First-principles data

With PET-OMAD-S (machine-learned potential), we obtain for luzonite-type In0.25Ga0.75P a cell volume per atom of 21.4 Å3/atom.
With r2SCAN+D3(BJ), we obtain for InGa3TeSeS2 (Cm, monoclinic) a cell volume per atom of 26.2 Å3/atom.
Calculations on MnInAl2 (I4/mmm) with r²SCAN yield a cell volume per atom of 17.1 Å3/atom.
With LDA, we obtain for MgCaO2 (R-3m, rhombohedral) a cell volume per atom of 11.0 Å3/atom.
Calculations on Sb2Al3P5 (I-4m2, tetragonal) (at 3 GPa) with r²SCAN yield a cell volume per atom of 22.5 Å3/atom.
With MACE-MPA-0 (machine-learned potential), we obtain for MoIr2Zn (Cmmm, orthorhombic) a cell volume per atom of 14.5 Å3/atom.
With r²SCAN, we obtain for tetragonal SrC2 (under biaxial strain of +0.5% in the (100) plane) a cell volume per atom of 19.3 Å3/atom. Experiment gives unstrained SrC2 (I4/mmm) a volume of 19.09 Å³/atom (diffraction).
With PBEsol, we obtain for ordered RbCl0.25Br0.75 (Pm-3m, cubic) (+1.2% [110] uniaxial strain) a cell volume per atom of 39.1 Å3/atom.